Simulation summary

ZrSnS₂Se₂ (P3m1, no. 156) by rev-vdW-DF2 (remark: doubtful: the gap is so narrow that the bands may be crossed or inverted) -> theoretical band gap 0.13 eV
ZnCd₃S₄ (P4̄3m, no. 215) by HSE -> theoretical band gap 2.29 eV
C15 Au₂Bi by HSE06+D3(BJ) -> theoretical band gap 0.00 eV [experiment: band gap 0 eV (a metal, no gap)]
KAgWCl₆ (F4̄3m, no. 216) by WC -> theoretical band gap 0.00 eV
PdIn₂ (Immm, no. 71) by GGA-PBEsol -> theoretical band gap 0.00 eV
RuGe (Pm3̄m, no. 221), on the lattice of RuSi by AM05 -> theoretical band gap 0.00 eV [experiment: unstrained RuGe (B20 cubic, P213): band gap 0.15 eV (ceramic, electrical resistivity)]
PbSrZr2O6 (Amm2) by GGA-PBEsol -> theoretical band gap 3.51 eV
MgBiVO₅ (P2₁/c, no. 14), +2.4% biaxial strain in the (001) plane by r²SCAN -> theoretical band gap 3.43 eV